First-principles data

1. Y4Zn3Al (space group Pmmm, No. 47), neutral Y monovacancy (next to 2 Al and 6 Zn), 32-site supercell: DFT (PBEsol) electronic DOS in a window of about ±0.4 eV centered on the Fermi energy 0.820 states/eV per atom
2. kagome-staircase nickel orthovanadate: HSEsol theoretical largest energy gap near the Fermi level 3.343 eV, theoretical energy separation between the highest filled and lowest empty states 3.343 eV, maximum spin magnetic moment on a single atom 1.713 μB; vs experiment: band gap 2.29 eV (Kagome staircase, single crystal, 300 K, optical absorption), ordered moment 2.28 μB (single crystal, for Ni, 0.1 K, single-crystal neutron diffraction)
3. AgCd2AlO4 (space group I-42m), (100) surface, 10.1 Å film: HSE06 hybrid DFT ionization potential (IP) 7.42 eV
4. NaPSe3 (space group C2/m, No. 12), (110) facet, film thickness 12.0 Å: HSEsol ionization potential (IP) 6.17 eV
5. Zr3CoNiSi3 (space group Amm2, No. 38), substitutional Au on the Ni site, 1 of 6 replaced: r²SCAN-L (remark: doubtful: it includes the strain energy of another functional's geometry) substitution energy 1.20 eV
6. Cu2HgGeS2Se2 (space group C2, No. 5): r²SCANh theoretical largest energy gap near the Fermi level 0.717 eV, theoretical energy separation between the highest filled and lowest empty states 0.717 eV
7. Y2PdGa (space group P4/mmm, No. 123), (110) facet, film thickness 4.9 Å: r²SCAN+SOC work function Φ 3.39 eV
8. ordered Sn0.6Ge0.2Si0.2 (space group Cm, No. 8), neutral Sn monovacancy (site 3 of 6), 30-site supercell: DFT-LDA theoretical energy separation between the highest filled and lowest empty states 0.000 eV
9. Hf3Rh3Ni2B (space group P-62m), neutral Hf-on-Rh antisite, 27-atom cell: r2SCAN meta-GGA mean radial shift ⟨Δr⟩ of the defect's first neighbours (negative if inward) 0.066 Å, greatest distance moved by any host atom 0.217 Å
10. MgPtSn (space group P-62m, No. 189), (10-10) facet, film thickness 10.7 Å: MS-PBEl (remark: doubtful: it includes the strain energy of another functional's geometry) surface energy σ 1.23 J/m²
11. ordered CoGe0.625Si0.375 (space group R3, No. 146): r2SCAN meta-GGA electronic DOS in a window of about ±0.4 eV centered on the Fermi energy 0.517 states/eV per atom
12. Bi2Sb4S2Te7 (space group P3m1, No. 156): TPSSh theoretical largest energy gap near the Fermi level 0.501 eV, theoretical energy separation between the highest filled and lowest empty states 0.501 eV
13. Ti2Co2Pd (space group P4/mbm, No. 127), (101) facet, film thickness 6.6 Å: DFT (PBEsol) work function Φ 3.90 eV
14. ordered PbSe0.375Te0.625 (space group P2/m, No. 10): r2SCAN meta-GGA unit-cell parameter a 9.042 Å, unit-cell edge length b 6.436 Å, lattice parameter c 10.10 Å, ρ 8.001 g/cm3, mean nearest-neighbor separation 3.143 Å, β (conventional cell) 116.6 deg
15. BaPbSn2O6 (space group Pmm2, No. 25), substitutional Sr on the Ba site, 1 of 4 replaced: DFT (PBEsol) substitution energy 0.01 eV
16. MoPt9Cu2 (space group P4/mmm, No. 123), neutral Pt monovacancy (site 1 of 4), 48-site supercell: DFT (PBEsol) electronic DOS in a window of about ±0.4 eV centered on the Fermi energy 0.976 states/eV per atom
17. Pd3Au3Cu2 (space group Immm, No. 71), (100) facet, film thickness 5.9 Å: vdW-DF3-opt2 theoretical band-gap energy 0.00 eV
18. Ba2SrAu6 (space group P-31m, No. 162), neutral Ba monovacancy, 27-site supercell: DFT (PBEsol) (remark: doubtful: the average over energy may be far from the value at the Fermi level itself, and can even change the other way) electronic DOS in a window of about ±0.4 eV centered on the Fermi energy 0.299 states/eV per atom
19. MgZr3Pt2PdAl2 (space group Amm2, No. 38), (010) facet, film thickness 6.2 Å: r2SCAN meta-GGA work function Φ 3.66 eV
20. Sc2NiAl (space group Pmm2, No. 25), neutral Sc monovacancy (14-fold site), 32-site supercell: DFT (PBEsol) electronic DOS in a window of about ±0.4 eV centered on the Fermi energy 0.687 states/eV per atom
21. PtV2Te6, 2D form: r²SCAN+D3(BJ) electronic DOS in a window of about ±0.4 eV centered on the Fermi energy 0.446 states/eV per atom, degree of spin polarisation around E_F 45.42 %, maximum spin magnetic moment on a single atom 1.697 μB
22. Au2Zn3Sn2 (space group P63/mmc, No. 194), substitutional Cu on the Au site (11-fold site), 1 of 12 replaced: r2SCAN meta-GGA electronic DOS in a window of about ±0.4 eV centered on the Fermi energy 0.311 states/eV per atom
23. CrCo2Zn2 (space group I4/mmm, No. 139), neutral Cr on the Zn site, 25-site supercell: r²SCAN+rVV10 (remark: doubtful) degree of spin polarisation around E_F 23.66 %, maximum spin magnetic moment on a single atom 3.163 μB
24. RbGaP (space group C2/m, No. 12), neutral Ga monovacancy, 36-site supercell: DD-RSH-CAM theoretical largest energy gap near the Fermi level 0.634 eV, M_tot per cell 1 μB, maximum spin magnetic moment on a single atom 0.183 μB
25. GaAl2N2P (space group P3m1, No. 156), substitutional Mg on the Al site (site 3 of 4), 1 of 16 replaced: HSE06 hybrid DFT electronic DOS in a window of about ±0.4 eV centered on the Fermi energy 0.045 states/eV per atom
26. tetragonal SnTiO3: rVV10 unit-cell parameter a 3.841 Å, lattice parameter c 4.641 Å
27. Y6ZnGeN8 (space group P-42m), neutral Ge interstitial, 32-atom cell: r2SCAN meta-GGA greatest distance moved by any host atom 2.465 Å
28. ordered MoSe1.5Te0.5 (space group P-1, No. 2): r²SCAN+SOC electronic DOS in a window of about ±0.4 eV centered on the Fermi energy 0.270 states/eV per atom
29. WRhPt (space group Imm2): PET-OMat-S (machine-learned potential) incompressibility 281 GPa
30. Ga4GeSb2Te (space group I-42m, No. 121), (100) facet, film thickness 6.0 Å: HSE06 hybrid DFT theoretical minimum direct energy gap 0.685 eV
31. Ge2SnF8, neutral Sn on the Ge site in a sheet, 33-site supercell: r²SCAN+rVV10 (remark: doubtful) ionization potential (IP) 7.12 eV
32. RhIn2 (space group Fm-3m, No. 225), (111) facet, film thickness 10.9 Å: DFT (PBEsol) electronic DOS in a window of about ±0.2 eV centered on the Fermi energy 0.568 states/eV per atom